{"formula": "ordered Cd0.5Zn0.5Te", "sg": "P-4m2, no. 115", "case": "uniaxial strain ∥ [001]: -0.8%", "xc": "PBE", "remark": "doubtful", "static dielectric constant": 12.9}
{"formula": "Ga2CoO4", "sg": "Fd-3m, no. 227", "case": "in the unit cell of MnGa2O4", "xc": "PBEsol", "hole mass (harmonic mean over directions) [m_e]": 3.269}
{"formula": "1T-NbTe2", "sg": "P-3m1, no. 164", "case": "+2.25% [1-100]/[0001] shear strain", "expt.": "unstrained NbTe2 (monoclinic distorted 1T, C2/m): highest zone-centre phonon 254.1 cm⁻¹ (Raman spectroscopy)", "xc": "PBE+D3(BJ)", "remark": "without LO-TO splitting", "highest zone-center phonon frequency [cm-1]": 259}
{"formula": "orthorhombic tridymite (SiO2)", "sg": "C222_1, no. 20", "expt.": "volume 15.08 Å³/atom (diffraction)", "xc": "PBE", "volume [Å³/atom]": 15.7}
{"formula": "FeBr2", "case": "two-dimensional crystal, biaxially strained in plane by +1%", "xc": "LDA", "density of states within about 0.2 eV of the Fermi level [states/eV per atom]": 1.214, "spin polarisation near the Fermi level [%]": -100, "largest spin moment on one atom [μB]": 3.323}
{"formula": "Co2RhPt", "sg": "R-3m, no. 166", "xc": "MACE-MPA-0 (machine-learned potential)", "volume [Å³/atom]": 13.4}
{"formula": "Co5Gd", "sg": "P6/mmm, no. 191", "case": "uniaxial strain ∥ [0001]: -3%", "xc": "LAK", "density of states within about 0.2 eV of the Fermi level [states/eV per atom]": 1.152, "spin polarisation near the Fermi level [%]": -67.55, "largest spin moment on one atom [μB]": 6.531}
{"formula": "ordered Sb2Se1.5Te1.5", "sg": "P-1, no. 2", "xc": "PET-OMat-S+D3(BJ) (machine-learned potential)", "remark": "without LO-TO splitting", "highest zone-center phonon frequency [cm-1]": 182}
{"formula": "GaAuSe2", "sg": "P3m1, no. 156", "xc": "MACE-MPA-0 (machine-learned potential)", "bulk modulus [GPa]": 45}
{"formula": "PbSb2Te4", "sg": "R-3m", "case": "+4.5% biaxial strain in the (0001) plane, other dimensions held", "xc": "PBEsol0", "calculated smallest direct gap [eV]": 1.142}
{"formula": "WTe2", "case": "two-dimensional crystal, biaxially strained in plane by +3%", "xc": "WC", "ionization energy [eV]": 4.95}
{"formula": "SnNb3Zr3Sb", "sg": "R3, no. 146", "xc": "PBEsol", "density of states within about 0.2 eV of the Fermi level [states/eV per atom]": 1.367}
{"formula": "ordered LiTa0.5Nb0.5O3", "sg": "R-3, no. 148", "case": "-1.5% biaxial strain parallel to (0001)", "xc": "MACE-MPA-0 (machine-learned potential)", "volume [Å³/atom]": 10.8}
{"formula": "Co4Al3Fe", "sg": "P4/mmm", "case": "+3% biaxial strain in the (100) plane", "xc": "LDA", "remark": "doubtful", "density of states within about 0.2 eV of the Fermi level [states/eV per atom]": 0.385, "spin polarisation near the Fermi level [%]": 29.24}
{"formula": "VO2", "case": "two-dimensional crystal, in the unit cell of NbO2", "xc": "PBEsol", "mean distance to the nearest neighbour [Å]": 2.024, "height between the outermost atoms [Å]": 2.192, "mean distance from the V site to its 6 nearest neighbours [Å]": 2.024}
{"formula": "HfGeO4", "sg": "Pc", "xc": "WC", "remark": "doubtful: it includes the strain energy of another functional's geometry", "formation energy [eV/atom]": -2.67}
{"formula": "14H-SiC", "sg": "P3m1", "case": "-3.6% biaxial strain in the (0001) plane", "expt.": "unstrained SiC (α, wurtzite, P63mc): electron mass 0.6 m_e", "xc": "PBEsol", "mean electron effective mass [m_e]": 0.52}
{"formula": "Ca2TiMnO6", "sg": "Fm-3m", "case": "on the lattice of Sr2TiMnO6", "xc": "PBEsol", "Poisson's ratio (Hill average)": 0.245, "longitudinal speed of sound in a polycrystal [km/s]": 8.373, "transverse speed of sound in a polycrystal [km/s]": 4.864, "elastic Debye temperature [K]": 716.9}
{"formula": "NiYB4", "sg": "I4/mmm, no. 139", "xc": "PBE", "net magnetic moment [μB/atom]": 0.00}
{"formula": "ordered CuIn0.5Ga0.5Se2", "sg": "I-42m, no. 121", "case": "uniaxial strain ∥ [001]: +2.25%", "xc": "SevenNet-l3i5 (machine-learned potential)", "energy relative to the unstrained cell [meV/atom]": 1.404, "uniaxial stress, positive in tension [GPa]": 0.869}
{"formula": "Zn2Cd3MgS6", "sg": "P3m1, no. 156", "xc": "PBE", "hole mass (harmonic mean over directions) [m_e]": 0.486}
{"formula": "ordered Mg0.5Cd0.5Ag", "sg": "Fm-3m, no. 225", "xc": "PBE", "lowest optical phonon at the zone centre (negative if imaginary) [cm⁻¹]": 85.63}
{"formula": "ZrS2", "sg": "Pa-3, no. 205", "expt.": "ZrS2 (1T, P-3m1): band gap 1.7 eV", "xc": "HSE06", "calculated band gap [eV]": 0.90}
{"formula": "ordered Ge0.1Si0.9", "sg": "I-4m2, no. 119", "case": "uniaxial strain ∥ [100]: -0.8%", "xc": "PBE", "hole mass (harmonic mean over directions) [m_e]": 0.207}